Calculated properties

| crystal | space group | system | functional | bulk elastic modulus [GPa] | expt. |
|---|---|---|---|---|---|
| MgTe | F-43m | - | DFT-PBEsol | 36 | - |
| elpasolite Cs2NaScF6 | Fm-3m | - | PET-OMAD-S (machine-learned potential) | 38 | - |
| antifluorite K2Se | Fm-3m | at a pressure of 3 GPa | DFT-PBEsol | 30 | - |
| SbCuS2 | P3m1 | - | DFT-PBEsol | 82 | SbCuS2 (Pnma): bulk modulus 49 GPa (single crystal, synchrotron single-crystal XRD in neon) |
| NaInO2 | R-3m | uniaxial strain ∥ [0001]: -1.5% | DFT-PBEsol | 104 | - |
| CaCu2Si2 | I4/mmm | - | DFT-PBEsol | 102 | bulk modulus 93 GPa |
| rock salt SnSe | Fm-3m | - | DFT-PBEsol | 58 | SnSe (Pnma): bulk modulus 31 GPa (isothermal) |
| ZrPtGe | F-43m | uniaxial strain ∥ [110]: -3% | DFT-PBEsol | 166 | - |